When hexagonal Cs3As [#185] is calculated with B3LYP, the enthalpy of formation is -0.3 eV/atom.
We ran B3LYP on cubic HgCr2Se4 [#227] and found that its enthalpy of formation is -0.7 eV/atom.
As measured, Ga2Se3 (phase not stated) has a formation enthalpy of -406 kJ/mol. When β-Ga2Se3 [#9] is calculated with PBE, the enthalpy of formation is -0.6 eV/atom.
When alpha-Li2IrO3 [#12] is calculated with revPBE+D3, the enthalpy of formation is -1.4 eV/atom.
Measurements on MgS (Fm-3m) find a formation enthalpy of -346 kJ/mol (298.15 K). We ran PBE on rock salt MgS and found that its enthalpy of formation is -1.4 eV/atom.
We ran B3LYP on ilmenite NaBiO3 [R-3] and found that its enthalpy of formation is -1.2 eV/atom.
Measurements on SiAs2 (Pbam) find a formation enthalpy of -11.1 kJ/mol (298 K, direct synthesis drop calorimetry). When pyrite-type SiAs2 [Pa-3] is calculated with r²SCAN+D4, the enthalpy of formation is 0.0 eV/atom.
Experimentally, Zr2Ni (I4/mcm) has a formation enthalpy of -112 kJ/mol (powder, calorimetry). When CuAl2-type Zr2Ni is calculated with r2SCAN, the enthalpy of formation is -0.3 eV/atom.
When cubic Cs2SnBr6 is calculated with revPBE, the enthalpy of formation is -1.3 eV/atom.
Measurements on CsPbI3 (Pnma) find a formation enthalpy of -538.9 kJ/mol (solution calorimetry in DMSO). When delta-CsPbI3 [Pnma] is calculated with PBEsol, the enthalpy of formation is -1.0 eV/atom.
When monoclinic BiVO2(SeO3)2 [#14] is calculated with PBE+U (remark: it relaxed far from the starting structure), the enthalpy of formation is -1.6 eV/atom.
Experiment gives Ni3Al (Pm-3m) a formation enthalpy of -153.1 kJ/mol. We ran B3LYP on γ′-Ni3Al and found that its enthalpy of formation is -0.5 eV/atom.
When A15 Mo3Al [#223] is calculated with PET-OMATPES (a learned potential that was trained on r²SCAN), at its own relaxed structure and not DFT's, the enthalpy of formation is -0.2 eV/atom.
We ran optB88-vdW on defect chalcopyrite HgIn2Te4 and found that its enthalpy of formation is -0.3 eV/atom.
We ran vdW-DF-cx on half-Heusler ZrCoSb [#216] and found that its enthalpy of formation is -0.8 eV/atom.
In the lab, YAg2 (I4/mmm) shows a formation enthalpy of -0.2757 eV/atom (high-temperature direct synthesis calorimetry). When tetragonal YAg2 [#139] is calculated with r²SCAN+D3, the enthalpy of formation is -0.3 eV/atom.
When SbAs [R3m] is calculated with r2SCAN, the enthalpy of formation is 0.0 eV/atom.
When cubic Mo3Sb7 [#229] is calculated with vdW-DF2, the enthalpy of formation is 0.2 eV/atom.
When orthorhombic Rb2CuCl4 [#64] is calculated with PBEsol, the enthalpy of formation is -1.4 eV/atom.
When hexagonal EuAuSb [#194] is calculated with r²SCAN+rVV10, corrected for spin-orbit coupling, the enthalpy of formation is -1.0 eV/atom.
When tetragonal HoAu2 [#139] is calculated with optB86b-vdW, the enthalpy of formation is -0.9 eV/atom.
When TmZn [Pm-3m] is calculated with vdW-DF-cx, the enthalpy of formation is -0.4 eV/atom.
We ran r²SCAN+rVV10 on Th3P4-type La3Te4 and found that its enthalpy of formation is -1.9 eV/atom.
Experiment gives Th3N4 (R-3m) a formation enthalpy of -1305.4 kJ/mol (hexagonal, 298 K). When rhombohedral Th3N4 [#166] is calculated with r²SCAN+rVV10, the enthalpy of formation is -1.9 eV/atom.
In experiments on ZrO2 (phase not stated), the formation enthalpy is -1100 kJ/mol, or -3.7 eV/atom (293 K). We ran rVV10 on cubic ZrO2 [#225] and found that its enthalpy of formation is -3.6 eV/atom.
We ran SCAN on orthorhombic HgCdSBr [#65] and found that its enthalpy of formation is -0.3 eV/atom.
We ran PBE0 on Tl3AsS4 [Pnma] and found that its enthalpy of formation is -0.4 eV/atom.
Experiment gives Li2S (Fm-3m) a formation enthalpy of -441.4 kJ/mol, or -1.525 eV/atom (298.15 K). When antifluorite Li2S [Fm-3m] is calculated with optB86b-vdW, the enthalpy of formation is -1.4 eV/atom.
When tetragonal EuPd2Si2 [#139] is calculated with PBE+D3, the enthalpy of formation is -0.9 eV/atom.
Experiment gives FeOCl (Pmmn) a formation enthalpy of -97.65 kcal/mol (298 K). When FeOCl [Pmmn] is calculated with r²SCAN+rVV10, the enthalpy of formation is -1.5 eV/atom.
In experiments on Sc2Co (I4/mcm), the formation enthalpy is -80.2 kJ/mol (give or take 0.02, by direct synthesis calorimetry). When tetragonal Sc2Co [#140] is calculated with RPBE, the enthalpy of formation is -0.2 eV/atom.
Experimentally, BaTiO3 (P4mm) has a formation enthalpy of -1653 kJ/mol (298 K). When cubic perovskite BaTiO3 is calculated with BEEF-vdW, the enthalpy of formation is -3.1 eV/atom.